DFT results

| Formula | Symmetry | Case | experimental value | Functional | Remark | Result |
|---|---|---|---|---|---|---|
| F2I2MgRb2 | I4/mmm, #139 | - | - | GGA-PBEsol | - | electron effective mass 0.36 m_0 |
| cinnabar CdTe | P3121 | +3% shear strain between [11-20] and [1-100] | unstrained CdTe (sphalerite, F-43m): band gap = 1.5 eV (at Γ) | B3PW91 | doubtful | theoretical direct gap Eg,dir 1.333 eV |
| CH6F6N3As | R-3m, #166 | under 6 GPa pressure | - | r2SCAN+D3(BJ) | doubtful: two programs disagree under rVV10 | mean NN distance 1.321 Å; minimum first-shell distance around F 1.729 Å; maximum first-shell bond length around fluorine 1.734 Å |
| KAlO2 | Pbca | +1.6% biaxial strain in the (001) plane, other dimensions held | - | GGA-PBEsol | doubtful | mh* (harmonic average over directions) 3.985 m_0 |
| GeI3 | R-3, #148 | +3% equibiaxial strain in (10-10), other strain components zero | - | PBEsol+D3 | - | theoretical VBM–CBM gap 1.45 eV |
| BaHfSe3 | Amm2, #38 | - | - | TASK | - | lowest photon energy hν with α ≥ 10 μm⁻¹ 2.159 eV; optical reflectance for 589 nm light 28.27 %; real refractive index (589 nm) 3.214; imaginary refractive index (589 nm) 0.407; real refractive index (193 nm) 1.906; imaginary refractive index (193 nm) 1.133 |
| P2YbZn2 | P-3m1, #164 | - | - | HSE | doubtful | theoretical VBM–CBM gap 0.99 eV |
| Ga2Ni2Pb | P6_3/mmc, #194 | at the lattice parameters of Pt2PbGa2 | - | r²SCAN | - | mean NN distance 2.583 Å; mean distance between the nickel site and the 8 closest atoms 2.735 Å |
| Li2ScTe4Y | P2/m, #10 | - | - | GGA-PBEsol | without LO-TO splitting | highest phonon wavenumber at q = 0 (without LO–TO splitting) 262 cm^-1 |
| Y2Zn17 | R-3m, #166 | +2.4% (0001) biaxial strain | - | BEEF-vdW | doubtful | imaginary refractive index (589 nm) 5.316 |
| FeGaSi | C2/m, #12 | - | - | GGA-PBEsol | - | density 6.224 g/cm³; mean NN distance 2.377 Å; lattice parameter a 7.381 Å; unit-cell parameter b 3.481 Å; c-axis length 7.367 Å; conventional unit cell angle β 120.0 degrees |
| As3IrLa2Rh4 | P-4m2, #115 | - | - | r²SCAN | without LO-TO splitting | highest phonon wavenumber at q = 0 (without LO–TO splitting) 235 cm^-1 |
| BrCl6CsCuK | P4/nmm, #129 | - | - | HSE | - | formation energy per atom -1.02 eV per atom |
| Ni2O6TaY | R3, #146 | - | - | r²SCAN | - | electron effective mass 3.58 m_0 |
| LaAg5Te4 | C2/m | - | - | PET-OMAD-S (machine-learned potential) | - | formation energy per atom -0.34 eV per atom |
| Br2Cl4KSbZn | C2, #5 | - | - | LDA | doubtful | mh* (harmonic average over directions) 3.402 m_0 |
| Cu2GaZr | P6_3/mmc, #194 | - | - | PET-MAD-S 1.6 (machine-learned potential) | - | isotropic shear modulus μ (Hill approximation) 58.43 GPa; Young's modulus (Voigt–Reuss–Hill average) 151.8 GPa; second-order elastic constant C11 206.7 GPa; second-order elastic constant C12 113.4 GPa; second-order elastic constant C13 74.05 GPa; second-order elastic constant C33 199.8 GPa |
| Mo6Ta5W | Immm, #71 | - | - | GGA-PBEsol | - | theoretical VBM–CBM gap 0.00 eV |
| Ag5Zr | P4/mmm, #123 | - | - | r²SCAN | - | formation energy per atom 0.00 eV per atom |
| MoNbSSe5W | Cm, #8 | - | - | rev-vdW-DF2 | - | density of states within about 0.2 eV of the Fermi energy 0.397 states/eV per atom |
| BiCl6In | R-3, #148 | - | - | RS-DDH | - | theoretical VBM–CBM gap 4.18 eV |
| MgS2Zn | Pmc2_1, #26 | uniaxial [010] strain of -3.6%, laterally clamped | - | MS2 | - | mh* (harmonic average over directions) 0.680 m_0 |
| Br2ISn | C2/m, #12 | -3% (001) biaxial strain | - | evGW0@r2SCAN | - | theoretical VBM–CBM gap 4.39 eV |
| NaO6ScTa2 | Fm-3m, #225 | - | - | MACE-MPA-0 (machine-learned potential) | - | atomic volume 12.6 Å^3/atom |
| C9Cl5N | P-1, #2 | - | - | r²SCAN | - | mh* (harmonic average over directions) 2.824 m_0 |
| Ag2In3Y2 | C2/m, #12 | - | - | HSE | - | atomic volume 23.6 Å^3/atom |
| CMoNZr | R3m, #160 | under 3 GPa pressure | - | WC | - | density of states within about 0.2 eV of the Fermi energy 0.377 states/eV per atom; Fermi velocity averaged over the Fermi surface 4.968 10⁵ m/s |
| C14H14Cl2CdN2O | P-1, #2 | - | a = 8.076, b = 9.357, c = 10.544 Å (single crystal, 293 K, single-crystal X-ray diffraction, on the paper's own axes) | HSE06+D3 | - | density 1.781 g/cm³; mean NN distance 1.251 Å; lattice parameter a 7.887 Å; unit-cell parameter b 9.252 Å; c-axis length 10.54 Å; mean distance between the cadmium site and the 5 closest atoms 2.452 Å |
| Al2GeLa2Pb3 | P3m1, #156 | uniaxially strained by -0.8% along [11-20] | - | GGA-PBEsol | - | density of states within about 0.2 eV of the Fermi energy 0.550 states/eV per atom; E(ε) − E(0) 0.166 meV per atom; axial stress under uniaxial loading (tensile positive) -0.284 GPa |
| Al4Co2Ir3 | Pmmm, #47 | parallel spin configuration | - | LDA | - | atomic volume 15.8 Å^3/atom |
| Sc2HfZr3Zn6 | I4mm | -1% biaxial strain in the (001) plane | - | r2SCAN+SOC | - | density of states within about 0.4 eV of the Fermi energy 0.663 states/eV per atom |
| S2Se2Sn5Te | C2/m, #12 | - | - | PET-OMat-S (machine-learned potential) | - | formation energy per atom -0.38 eV per atom |